DFT results

A gadolinium atom occupying a bismuth lattice site (Gd_Bi) in tetragonal Bi₂O₂Se [I4/mmm] (1 in 10) was studied in AM05+U, where its total spin moment per cell equals 7 μB and its maximum atom-resolved spin moment equals 6.874 μB.

Al substituting for Sn (next to 3 S and 3 Se) in Sn3PtS4Se4 [Pm] (1 in 6) was studied in rVV10, where its substitution energy E_sub equals -0.7 eV.

An isolated sheet of 1T-CaI₂ (1 layer) was studied in rVV10, where its VBM depth below vacuum equals 6.7 eV.

Within r2SCAN, orthorhombic Rb₄ICl₇ [Amm2] (remark: doubtful) is found to have a me* of 1.61 m_0.

Within r2SCAN, the (001) surface of Sc6Ru5Ge [Immm] (20.2 Å film) is found to have an E_surf of 2.2 J m⁻².

A neutral arsenic monovacancy (V_As) (site 1 of 6) in monoclinic Ga₈PAs₆Sb [Pm] (32-atom cell, from the pure elements) was studied in r2SCAN, where its formation energy E_f equals 3.2 eV.

Within PET-OMat-S (machine-learned potential), SnGe3 [P2/m] is found to have a formation energy of 0.1 eV/atom.

orthorhombic Rh₃Ni [Pmmm] was studied in PET-OMat-S (machine-learned potential), where its bulk modulus equals 232 GPa.

An iron atom occupying a vanadium lattice site (Fe_V) in monoclinic MgV₂P₂O₁₀ [C2/m] (1 in 6) was studied in HSEsol, where its computed HOMO-LUMO gap equals 1.656 eV, its total spin moment per cell equals 9 μB and its maximum atom-resolved spin moment equals 3.112 μB.

Experimentally, bulk InAs (F-43m) has a band gap of 0.36 eV. Within HSEsol, a (001)-oriented tetragonal InAs surface [P4₂/mnm] (8.6 Å film) is found to have a computed direct gap Eg,dir of 1.288 eV.

Within PBEsol, a neutral hafnium monovacancy (V_Hf) (14-fold site) in hexagonal Hf₆RuGa₂ [P6̄2m] (27-atom cell) is found to have a N(E) within ~0.4 eV of EF of 0.925 states/eV per atom.

An isolated sheet of trigonal ZnB₂C₈N₈ [P3̄m1] (2 layers) was studied in SCAN+rVV10, where its computed direct gap Eg,dir equals 5.333 eV.

triclinic FeTaNbS₆ [P1] was studied in BEEF-vdW, where its atomic volume equals 20 A^3/atom.

Within HSE06, a (001)-oriented monoclinic CsAuSe₂S surface [C2/c] (10.6 Å film) is found to have a computed direct gap Eg,dir of 2.676 eV.

orthorhombic Sr₂Ni₃ [Immm] was studied in BLYP, where its N(E) within ~0.2 eV of EF equals 0.723 states/eV per atom.

A phosphorus atom occupying a sulfur lattice site (P_S) in cubic PdAsS [P2₁3] (1 in 8) was studied in mBEEF, where its N(E) within ~0.4 eV of EF equals 0.413 states/eV per atom.

a (010)-oriented monoclinic Sr₈RhAu₂ surface [C2/m] (9.6 Å film) was studied in r2SCAN, where its vacuum work function equals 2.4 eV.

A tantalum atom occupying a titanium lattice site (Ta_Ti) in trigonal TiPdGe [P31m] (1 in 9) was studied in LDA (remark: doubtful: it includes the strain energy of another functional's geometry), where its substitution energy E_sub equals 0.9 eV.

Within TASK, the (100) surface of RbCl2 [I4/mmm] (4.5 Å film) is found to have a VBM depth below vacuum of 6.5 eV.

a (100)-oriented tetragonal Na₂CdGeO₄ surface [I4̄] (5.1 Å film) was studied in HSE06, where its computed direct gap Eg,dir equals 3.301 eV.

Within PBEsol, Ru substituting for Fe in MnFe2Co2Ni7 [P4/mmm] (1 in 8) is found to have a N(E) within ~0.4 eV of EF of 0.993 states/eV per atom, a degree of spin polarisation around EF of -16.11 %, a total spin moment per cell of 61.48 μB and a maximum atom-resolved spin moment of 3.146 μB.

In experiments on YTaO4 (P2/c), the optical gap is 5.1 eV (at an unstated temperature, from absorption and luminescence, on a powder). A gold atom occupying a tantalum lattice site (Au_Ta) in M'-YTaO₄ (1 in 4) was studied in evGW0@r2SCAN, where its computed largest energy gap near the Fermi level equals 4.092 eV and its computed HOMO-LUMO gap equals 4.092 eV.

Within rev-vdW-DF2, a (010)-oriented monoclinic HfPdSi surface [P2₁/m] (7.8 Å film) (remark: doubtful: it includes the strain energy of another functional's geometry) is found to have an E_surf of 2.5 J m⁻².

Within r2SCAN, LaY2Lu3N6 [C2/m] is found to have an average distance between Y and its 6 nearest neighbours of 2.450 angstrom and an average distance between Lu and its 6 nearest neighbours of 2.420 angstrom.